Computed values

Mg₂HgSeTe₂ (space group I4̄m2, No. 119), (001) biaxial strain, ε_∥ = +3.6%, ε_⊥ = 0
functional: PET-MAD-S 1.6 (machine-learned potential)
minimum optical phonon frequency ω_min at the Γ point (imaginary modes negative): 36.71 cm^-1

NiCo2B (space group Pnma)
functional: PBEsol
longest Ni–X distance (X = first-shell neighbor): 2.022 angstrom

Al₂AsSb (space group P4̄m2, No. 115)
functional: PBE
elastic stiffness coefficient c33: 88.01 GPa
elastic stiffness coefficient c44: 42.79 GPa
Poisson's ratio (Hill): 0.252
estimated Vickers hardness (empirical correlation): 5.110 GPa
longitudinal sound velocity v_l (polycrystalline): 5.118 km s⁻¹
aggregate shear-wave velocity V_S: 2.945 km s⁻¹

γ-TiH (space group P42/mmc)
functional: PBE
density of electronic states g(E) within roughly 0.2 eV on either side of the Fermi level: 0.590 states/eV per atom
Fermi velocity averaged over the Fermi surface: 2.414 10⁵ m/s

GaSbSe₂Te, freestanding sheet, in-plane ε_xx = ε_yy = +4.5%
functional: rSCAN
remark: doubtful
CBM depth below vacuum: 5.61 eV

4H-zinc sulfide, (0001) biaxial strain, ε_∥ = +1.6%, ε_⊥ = 0
functional: Stillinger-Weber (force field)
remark: without LO-TO splitting
maximum zone-center phonon frequency (no LO-TO splitting): 460 cm^-1
expt.: unstrained ZnS (F-43m): highest zone-centre phonon = 276.9 cm⁻¹ (inelastic neutron scattering at room temperature)

NiAs-type MoN (space group P63/mmc)
functional: optB88-vdW
atomic volume: 10.2 Å^3/atom
expt.: MoN (P63mc): volume = 10.01 Å³/atom (diffraction)

LiInNF (space group R3m, No. 160)
functional: PBE+D3(BJ)
remark: doubtful
reciprocal of the direction-averaged inverse hole effective mass: 0.390 m0

YScGa4N6 (space group Cm), +0.8% biaxial strain in the (100) plane
functional: r2SCAN
atomic volume: 12.9 Å^3/atom

Sr₂BiTaO₆ (space group Amm2, No. 38), +2% (010) biaxial strain
functional: PBEsol
unit-cell edge length a: 8.337 angstrom
lattice parameter b: 6.064 angstrom
lattice parameter c: 6.652 angstrom
density: 6.529 g/cc
mean distance to the closest neighbouring atom: 2.080 angstrom
distance from bismuth to the closest atom in its first coordination shell: 2.182 angstrom

Ba3AsPO8 (space group R3m)
functional: r2SCAN
unit-cell edge length a: 5.701 angstrom
lattice parameter c: 21.17 angstrom
density: 5.400 g/cc
mean distance to the closest neighbouring atom: 1.862 angstrom
distance from oxygen to the closest atom in its first coordination shell: 1.541 angstrom
longest O–X distance (X = first-shell neighbor): 1.702 angstrom

NiRh₂ (space group I4/mmm, No. 139)
functional: WC
density of electronic states g(E) within roughly 0.2 eV on either side of the Fermi level: 1.715 states/eV per atom
Fermi velocity averaged over the Fermi surface: 3.491 10⁵ m/s

Hg₂SSe (space group P4̄m2, No. 115), uniaxially strained by +1% along [001]
functional: PBE
remark: without LO-TO splitting
maximum zone-center phonon frequency (no LO-TO splitting): 212 cm^-1

PbHfO₂S (space group Pmm2, No. 25), pressurized to 4 GPa
functional: PBEsol
atomic volume: 16.5 Å^3/atom

wurtzite MgO (space group P63mc)
functional: r2SCAN
minimum optical phonon frequency ω_min at the Γ point (imaginary modes negative): 197.5 cm^-1

BaSnS2 (space group P21/c), -1% uniaxial strain along [010]
functional: r2SCAN
longest Ba–X distance (X = first-shell neighbor): 3.245 angstrom
average lateral strain: 0.161 %